Computed values

| formula | space group | method | result | experiment |
|---|---|---|---|---|
| C14H16CdN2O6 | P21/c | r2SCAN+rVV10 | conduction-band effective mass 8° off the bc-plane normal 9.5 m_0; me*[010] 28 m_0; effective electron mass at 8° to the c direction 30 m_0 | - |
| CuCaCl3 | C2/c | r2SCAN+rVV10 shifted to the HSE06 gap | zero-frequency electronic refractive index 1.78; high-frequency dielectric constant ε∞ 3.18; n at 589 nm 1.82; optical anisotropy Δn in the long-wavelength limit 0.052; Δn(589 nm) 0.054; Abbe number Vd 32 | - |
| ZnLuRbSe3 | Cmcm | HSE | theoretical bandgap 3.09 eV | - |
| HgNa4Sb2 | R-3m | r2SCAN+rVV10 | nearest-neighbour bond length d(Hg–Sb) 2.65 Å; nearest-neighbour bond length d(Na–Sb) 3.17 Å | - |
| C15H10N4O2 | P-1 | r2SCAN+rVV10 | mean C Bader volume 9.6 Å3; mean H Bader volume 6.2 Å3; mean O Bader volume 19.0 Å3; mean N Bader volume 12.6 Å3 | - |
| CdGaBrCl4 | C2/m | r2SCAN+rVV10 | cadmium electric field gradient (Vzz) 3.98 ×10²¹ V/m²; η of the EFG at Cd 0.99; gallium electric field gradient (Vzz) -8.84 ×10²¹ V/m²; η of the EFG at Ga 0.64; size of the Ga NMR quadrupolar coupling CQ 36.6 MHz; maximum gallium nuclear quadrupole resonance (NQR) frequency 19.5 MHz | - |
| Na4Al3Ge3O12Cl | P-43n | r²SCAN | elastic stiffness constant C11 80.6 GPa; elastic stiffness constant C12 44.1 GPa; elastic stiffness constant C44 31.2 GPa | - |
| Sr2TmTaO6 | P21/c | r²SCAN | mean Sr Bader volume 16.4 Å3; mean Tm Bader volume 11.8 Å3; mean Ta Bader volume 8.9 Å3; mean O Bader volume 14.1 Å3 | - |
| Ga2Mg4La | P42/mnm | r²SCAN | interband imaginary permittivity ε″ at 3 eV 11; interband imaginary permittivity ε″ at 5 eV 4.2 | - |
| La2Y2Pt3 | I213 | r²SCAN | 5d orbital population per La atom (occupied states) 2.2; occupied La 5d band center relative to the Fermi level -2.80 eV; 4f orbital population per La atom (occupied states) 0.2; occupied La 4f band center relative to the Fermi level -2.57 eV; 4d orbital population per Y atom (occupied states) 1.8; occupied Y 4d band center relative to the Fermi level -2.62 eV | - |
| C10H8N4 | P-1 | r2SCAN+rVV10 | average volume per atom 9.6 Å3/atom | volume 10.44 Å³/atom (298 K, diffraction) |
| K3NaSe2 | Ibam | r2SCAN+rVV10 | average volume per atom 32.0 Å3/atom | - |
| La6As2N | P21/c | r2SCAN+rVV10 | average volume per atom 28.1 Å3/atom | - |
| Mn2Tl2AsS6 | C2/m | r²SCAN | average volume per atom 22.3 Å3/atom | - |
| CdAc6Ge2S14 | P3 | r2SCAN+rVV10 | cadmium electric field gradient (Vzz) 1.19 ×10²¹ V/m²; η of the EFG at Cd 0.00 | - |
| InTiSbO6 | P-31c | r²SCAN | indium electric field gradient (Vzz) 0.118 ×10²¹ V/m²; η of the EFG at In 0.00; size of the In NMR quadrupolar coupling CQ 2.21 MHz; maximum indium nuclear quadrupole resonance (NQR) frequency 0.368 MHz; titanium electric field gradient (Vzz) 2.19 ×10²¹ V/m²; η of the EFG at Ti 0.00 | - |